Simulation summary

- Pd1 S1 Se1 (P2_13, #198): GGA-PBE average volume per atom 19.1 Å³/atom
- germanium (1 1 1) surface, H-capped slab of thickness 19.5 Å: LDA surface formation energy with respect to the bulk and H2 molecules 0.281 J/m2
- HfZr2N3 (P-3m1), O substituting for N (next to 6 Zr), 16.7% O: GGA-PBE average DOS within approximately ±0.4 eV of the Fermi level 0.339 states/eV per atom
- Nb1 O4 Ti1 (1 0 0) surface (I-4m2, #119), 7.8 Å thick film: GGA-PBEsol mean distance to the closest neighbouring atom 1.877 Å, slab thickness d between the centres of the outermost atoms 6.195 Å, minimum interatomic distance 1.781 Å
- Cl1 Lu1 O3 Ti1 (1 0 0) surface (C2/m, #12), 14.3 Å thick film: GGA-PBE mean distance to the closest neighbouring atom 2.043 Å, slab thickness d between the centres of the outermost atoms 14.72 Å, minimum interatomic distance 1.772 Å
- Al1 Cu1, (11-20) slab, about 10 Å thick, with tin in place of the outermost aluminum: LDA+SOC average DOS within approximately ±0.2 eV of the Fermi level 0.225 states/eV per atom
- Ag1 Co1 Si4 (R-3m, #166), neutral Co antisite on the Si site (10-fold site), 24-site supercell: GGA-PBEsol mean outward relaxation of the nearest neighbours around the defect -0.081 Å, maximum host-atom displacement 0.275 Å
- Ca1 Ge1 Hf1 O6 Sr1 (F-43m, #216): r²SCAN effective mass of electrons 0.89 m₀
- tetragonal strontium titanate (1 0 0) surface, 5.5 Å thick film: GGA-PBEsol CBM depth below vacuum 2.40 eV; vs measured: SrTiO3 (Pm-3m): electron affinity 3.9 eV
- MnFe2Ni9 (P-3m1): MACE-MPA-0 (machine-learned potential) Hill-averaged shear modulus GH 100.9 GPa, Young's modulus (Voigt–Reuss–Hill average) 260.2 GPa, stiffness matrix element C11 361.3 GPa, stiffness matrix element C12 139.4 GPa, stiffness matrix element C13 116.7 GPa, stiffness matrix element C33 380.9 GPa
- L12 YPt3 (Pm-3m, #221), neutral Pt antisite on the Y site, Pt-rich environment, 32 atoms per supercell: GGA-PBEsol (remark: doubtful) formation enthalpy 0.79 eV
- orthorhombic strontium stannate (1 0 0) surface (Pnma, #62), 11.6 Å thick film: GGA-PBE E_vac − E_VBM 6.02 eV; vs measured: SrSnO3 (Pnma): ionisation energy 8.024 eV (film, 11 nm, in situ UPS)
- Ba3 O12 Sr1 Zr4 (Pm, #6): SevenNet-l3i5 (machine-learned potential) B0 142 GPa
- NbWO4 (I-4m2), (100) surface, 8.0 Å film: RPBE average DOS within approximately ±0.2 eV of the Fermi level 0.257 states/eV per atom
- gamma-germanium nitride, C replacing N, with 6.25% carbon: GGA-PBE unit-cell edge length a 8.339 Å, ⟨d⟩ from the doped site to its 4 NNs 2.005 Å, per-atom volume change ΔV/V0 0.993 %
- Ba2 La1 O6 Ta1 (0 1 0) surface (C2/m, #12), 6.1 Å thick film: GGA-PBE E_vac − E_VBM 4.17 eV
- tantalum nitride (11-20) surface (P-6m2, #187), 7.3 Å thick film: r²SCAN (remark: doubtful: it includes the strain energy of another functional's geometry) surface formation energy 3.47 J/m2
- manganese antimonide, (10-10) slab, about 10 Å thick, with bismuth in place of the outermost antimony: LDA magnetic moment 1.43 μB/atom
- thortveitite-type copper pyrophosphate (1 1 0) surface, 10.4 Å thick film: GGA-PBE mean distance to the closest neighbouring atom 1.613 Å, slab thickness d between the centres of the outermost atoms 9.038 Å, minimum interatomic distance 1.529 Å
- TaWMo2N4 (P3m1): MS2 average DOS within approximately ±0.4 eV of the Fermi level 0.336 states/eV per atom
- cobalt disilicide (11-20) surface (P-3m1, #164), 7.0 Å thick film: GGA-PBE mean distance to the closest neighbouring atom 2.269 Å, slab thickness d between the centres of the outermost atoms 5.481 Å, minimum interatomic distance 2.210 Å
- 2H-tungsten disulfide (P6_3/mmc, #194), neutral W vacancy, S-rich environment, 24 atoms per supercell: LDA (remark: doubtful: it includes the strain energy of another functional's geometry) formation enthalpy 3.57 eV
- PdAu, (11-20) film, about 7 Å thick ({110} on the underlying cubic axes), with Pt for the outermost Pd: GGA-PBE electron work function 5.07 eV
- Hg1 Se2 Zn1 (11-20) surface (R3m, #160), 4.1 Å thick film: HSE06 theoretical Eg^dir 2.537 eV